Calculated properties

With GGA-PBEsol, we obtain for CaGe4O9 [C2] (-1% (010) biaxial strain) an electron effective mass of 0.35 m_e. Calculations on Cd2Ga2Sn3 [P-1] with r²SCAN yield a cell volume per atom of 24 Å³ per atom. With optB86b-vdW, we obtain for TaNb2Mo8 [C2/m] (remark: doubtful: it includes the strain energy of another functional's geometry) a formation enthalpy of -0.1 eV/atom. Experimentally, unstrained Mo2B (I4/mcm) has a volume of 12.15 Å³/atom (diffraction). With r²SCAN, we obtain for tetragonal dimolybdenum boride (-1.5% (100) biaxial strain) a cell volume per atom of 12 Å³ per atom. With HSE06, we obtain for MgCdGe [F-43m] (+2.25% uniaxial deformation along [111], cell otherwise fixed) an energy difference ΔE with respect to the unstrained lattice of 3.736 meV per atom and a tension-positive uniaxial stress of 2.302 GPa. Calculations on Mo6IrRh [Pm-3] with rev-vdW-DF2 yield a calculated bandgap of 0.0 eV. Calculations on V3Co7 [C2/m] (-1% (100) biaxial strain) with GGA-PBEsol yield a calculated bandgap of 0.0 eV. With optB88-vdW, we obtain for Ta2Nb3Pd [Cmmm] a density of states within about 0.2 eV of the Fermi energy of 0.926 states/eV per atom. Calculations on C3H20N4O10 [Fmm2] (at 4 GPa) with r2SCAN+D3(BJ)-ATM yield a calculated bandgap of 5.9 eV. Calculations on UPt2In [Fm-3m] with MS0 (remark: not the ground state) yield a formation enthalpy of -0.5 eV/atom. Calculations on TbPtC2 [Amm2] (uniaxial strain ε = -1% along [100]) with mBEEF yield a density of states within about 0.2 eV of the Fermi energy of 0.786 states/eV per atom, a mean carrier speed at the Fermi energy of 1.345 10⁵ m/s, a spin polarization near the Fermi level of -77.88 % and a maximum atom-resolved spin moment of 5.616 Bohr magnetons. With PBEsol+DMFT, we obtain for Ba2TiRuO6 [I4/mmm] a max. long-lived d moment (PM state) of 1.576 Bohr magnetons and a largest equal-time local magnetic moment of any d shell of 2.002 Bohr magnetons. In the lab, unstrained Cu2ZnSiS4 (Pmn21) shows a volume of 18.26 Å³/atom (296 K, diffraction). With PET-OMat-S (machine-learned potential), we obtain for stannite-type copper zinc silicon sulfide (-1.6% (110) biaxial strain) a cell volume per atom of 18 Å³ per atom. In experiments on AgBiS2 (phase not stated), the formation enthalpy is -118.6 kJ/mol (298 K, EMF). Calculations on silver bismuth sulfide [R-3m] with r²SCAN yield a formation enthalpy of -0.3 eV/atom. Calculations on AgZnGaSe3 [Cm] (+1.5% uniaxial deformation along [010], cell otherwise fixed) with GGA-PBEsol yield a density of states within about 0.2 eV of the Fermi energy of 0.026 states/eV per atom, an energy difference ΔE with respect to the unstrained lattice of 1.457 meV per atom and a tension-positive uniaxial stress of 1.301 GPa. Calculations on WSnS2Se2 [P-6m2] with rev-vdW-DF2 yield a cell volume per atom of 21 Å³ per atom.